First-principles data

formula  space group  case  method  remark  result  measured
dhcp Pd  P63/mmc  -  MACE-MPA-0 (machine-learned potential)  -  energy relative to the fcc structure 9.51 meV/atom  -
CaBe2As2  P-3m1  +2% uniaxial strain along [0001]  DFT-PBEsol  -  calculated band gap 0.55 eV  -
Ga2Y  P6/mmm  -  DFT-r2SCAN  -  volume 20.8 Å³/atom  volume 21.10 Å³/atom (diffraction)
zinc sulfide (ZnS)  P3m1  -  revTPSS  -  mean electron effective mass 0.18 m_e  ZnS (phase not stated): electron mass 0.28 m_e (300 K)
WSiC2  P3m1  P3m1 order with 25% unlike pairs  PET-OMat-S (machine-learned potential)  -  volume 11.7 Å³/atom  -
Al3PAs2  Cmc21  -  DFT-PBEsol  doubtful  mean electron effective mass 0.31 m_e  -
GaBNP  P3m1  under an applied pressure of 10 GPa  DFT-PBE  -  volume 11.4 Å³/atom  -
ordered Ga0.75Al0.25As  Amm2  under an applied pressure of 8 GPa  DFT-PBE  without LO-TO splitting  highest zone-center phonon frequency 394 cm-1  -
AlY3N4  R-3m  -  DFT-r2SCAN  -  calculated smallest direct gap 1.606 eV  -
Zr2Ti2NbN5  Immm  -  LAK  -  density of states within about 0.2 eV of the Fermi level 0.402 states/eV per atom  -
AlNi2  P-3m1  -  PET-OMAD-S (machine-learned potential)  -  volume 11.2 Å³/atom  -
ordered In0.5Al0.5Sb  Pmn21  -  DFT-PBEsol  without LO-TO splitting  highest zone-center phonon frequency 304 cm-1  -
NiPtCoFe  Pmmm  under biaxial strain of -0.8% in the (001) plane  DFT-PBE  -  lattice constant a 3.612 Å; lattice constant b 3.626 Å; lattice constant c 3.771 Å; density 12.39 g/cm³; mean distance to the nearest neighbour 2.559 Å; shortest distance from Pt to its first shell of neighbours 2.559 Å  -
Zr5C2N3  C2/m  ε_[100] = +1.5%, uniaxial  DFT-PBE  -  density of states within about 0.2 eV of the Fermi level 0.285 states/eV per atom  -
ordered Ga1.5Al0.5O3  Cm  -  PBE+D3  -  calculated smallest direct gap 2.505 eV  Ga1.5Al0.5O3 (alloy, monoclinic beta, C2/m): band gap 5.15 eV (film, XPS energy loss onset)
Ge3Si  P-4m2  -2% biaxial strain in the (100) plane  DFT-PBEsol  -  lowest optical phonon at the zone centre (negative if imaginary) 73.03 cm⁻¹  -